We ran PBEsol on ordered ZnS0.75Se0.25 (space group P-43m, no. 215) and found that its atomic volume is 20.0 Å^3/atom.
We ran PET-OMAD-S (machine-learned potential) on B2 MgAg (space group Pm-3m, no. 221) and found that its atomic volume is 17.6 Å^3/atom. When MgAg (Pm-3m) is measured, the volume is 17.64 Å³/atom (diffraction).
We ran vdW-DF2 on Hf2TiC3 (space group P-3m1) and found that its atomic volume is 12.5 Å^3/atom.
We ran PBEsol on rosiaite-type lead metaantimonate (P = 3 GPa) and found that its atomic volume is 14.2 Å^3/atom. In the lab, PbSb2O6 (P-31m) at ambient pressure shows a volume of 14.49 Å³/atom (diffraction).
When WNb3 (space group P4/mmm, no. 123) is calculated with PW91, the atomic volume is 17.7 Å^3/atom.
When w-boron nitride is calculated with r²SCAN+D3(BJ), the atomic volume is 5.9 Å^3/atom. Experiment gives BN (F-43m) a volume of 5.91 Å³/atom (diffraction).
When antifluorite disodium telluride (-3% axial strain in the [001] direction) is calculated with r2SCAN, the atomic volume is 31.4 Å^3/atom. Experimentally, unstrained Na2Te (Fm-3m) has a volume of 32.42 Å³/atom (diffraction).
When NiAg (space group I41/amd) is calculated with PBEsol, the atomic volume is 13.5 Å^3/atom.
We ran PET-OMAD-S (machine-learned potential) on wurtzite CdTe (space group P63mc) and found that its atomic volume is 34.3 Å^3/atom. In experiments on CdTe (F-43m), the volume is 34.01 Å³/atom (diffraction).
We ran r2SCAN on body-centered tetragonal indium metal (P = 1.5 GPa) (remark: doubtful) and found that its atomic volume is 25.3 Å^3/atom. Measurements on In (I4/mmm) at ambient pressure find a volume of 25.49 Å³/atom (diffraction).
We ran PBE on anatase TiO2 (space group I41/amd) (+1% biaxial strain in the (001) plane) and found that its atomic volume is 11.8 Å^3/atom. In the lab, unstrained TiO2 (I41/amd) shows a volume of 11.37 Å³/atom (298 K, diffraction).
We ran PBEsol on zinc-blende mercury(II) sulfide (P = 2 GPa) and found that its atomic volume is 24.8 Å^3/atom. Experimentally, HgS (F-43m) at ambient pressure has a volume of 25.05 Å³/atom (diffraction).
When tetragonal titanium(II) hydride is calculated with LDA, the atomic volume is 6.8 Å^3/atom. Experimentally, it has a volume of 7.25 Å³/atom (diffraction).
When L12 scandium trialuminide (space group Pm-3m, no. 221) is calculated with PBEsol, the atomic volume is 16.8 Å^3/atom.
When Ga2AlP2As (space group I-4m2) is calculated with PET-OMat-S (machine-learned potential), the atomic volume is 21.8 Å^3/atom.
When fluorite-type strontium dichloride (-0.5% (110) biaxial strain) is calculated with PBEsol, the atomic volume is 27.4 Å^3/atom. In experiments on unstrained SrCl2 (Fm-3m), the volume is 28.30 Å³/atom (diffraction).
We ran r2SCAN on ordered Ge0.25Si0.75 (space group P3m1, no. 156) (-1.6% (0001) biaxial strain) and found that its atomic volume is 20.1 Å^3/atom.
We ran PET-OMat-S (machine-learned potential) on InGaBP3 (space group Imm2) and found that its atomic volume is 19.0 Å^3/atom.
We ran r2SCAN on NaCl-type barium monotelluride (-1% (001) biaxial strain) and found that its atomic volume is 43.3 Å^3/atom. In the lab, unstrained BaTe (Fm-3m) shows a volume of 42.62 Å³/atom (diffraction).
We ran PBE on WRu2 (space group I4/mmm) and found that its atomic volume is 14.7 Å^3/atom.
We ran PET-OMat-S (machine-learned potential) on AlB2N3 (space group I-4m2, no. 119) (+0.5% (100) biaxial strain) and found that its atomic volume is 7.4 Å^3/atom.
When LiTiO2 (space group P-3m1, no. 164) is calculated with r2SCAN, the atomic volume is 9.2 Å^3/atom.
When Li (space group Fm-3m) is calculated with PBE, the atomic volume is 20.3 Å^3/atom. As measured, it has a volume of 21.35 Å³/atom (diffraction).
When wurtzite CdSe (space group P63mc) is calculated with MACE-MPA-0 (machine-learned potential), the atomic volume is 30.3 Å^3/atom. Experiment gives CdSe (P63mc) a volume of 28.05 Å³/atom (diffraction).